Simulation summary

AgCu2GaS4 in Pmn21 | PBEsol | calculated band-gap energy 0.00 eV
Pb2STe in No. 166, R-3m order with 38% unlike pairs | HSE06 | calculated band-gap energy 0.90 eV
HoFe3Zn2 in No. 191 | HSE06 | calculated band-gap energy 0.00 eV
SrMg4Ge3 in No. 123 | HSE06 | calculated band-gap energy 0.00 eV
Mn4As3 in No. 12 | HISS (remark: not the ground state) | calculated band-gap energy 0.00 eV
WMoO4 in Amm2 | HSE06 | calculated band-gap energy 1.35 eV
C6H4ClNO2 in No. 2, at 4.5 GPa | HISS | calculated band-gap energy 4.54 eV
Ga3PAs2 in No. 164, on the lattice of In3PAs2 | r2SCAN+D3(BJ) | calculated band-gap energy 0.00 eV
Y3IrAl3SnGe in No. 174, +1.5% uniaxial strain along [11-20], other dimensions held | HSE06 | calculated band-gap energy 0.00 eV
In4Al3Sb7 in No. 160, +3% biaxial strain in the (0001) plane | LDA (remark: doubtful: the gap is so narrow that the bands may be crossed or inverted) | calculated band-gap energy 0.05 eV
NbMoSeTe3 in P-6m2, -2.25% uniaxial strain along [1-100] | LAK | calculated band-gap energy 0.00 eV
HfTi5Sn2O in No. 8 | LAK | calculated band-gap energy 0.00 eV
wolframite-type gallium orthotantalate | evGW0@r2SCAN | calculated band-gap energy 5.63 eV [lab value: band gap = 4.61 eV (powder, diffuse reflectance)]
AsBi in No. 12 | r²SCAN (remark: doubtful: it relaxed to a cell whose proportions differ from the given one's by over 8%) | calculated band-gap energy 0.00 eV
PdAl in No. 198 | r2SCAN-L | calculated band-gap energy 0.00 eV
CsCuAs in No. 12, -1% biaxial strain in the (100) plane | HSE06 | calculated band-gap energy 0.00 eV
CdSe in Fm-3m, +1.8% shear strain between [110] and [001] | WC | calculated band-gap energy 0.00 eV [lab value: unstrained CdSe (hexagonal): band gap = 1.75 eV (A valence band)]
Zr4AlSiC2 in P-6m2 | WC | calculated band-gap energy 0.00 eV
Sn4Se5Te3 in No. 156 | HSE06 | calculated band-gap energy 0.00 eV
AgF2H in No. 166 | LDA | calculated band-gap energy 1.25 eV
Ta2WSiC4 in No. 156, +2.25% biaxial strain in the (0001) plane | r²SCAN | calculated band-gap energy 0.00 eV
C4H6Cl10Ge4 in No. 2, -1% uniaxial strain along [010] | HISS | calculated band-gap energy 5.96 eV
La6SbBi5 in No. 12 | PBEsol | calculated band-gap energy 0.00 eV
Mg2AlSi2 in No. 71, +1.6% uniaxial strain along [010], other dimensions held | LDA | calculated band-gap energy 0.00 eV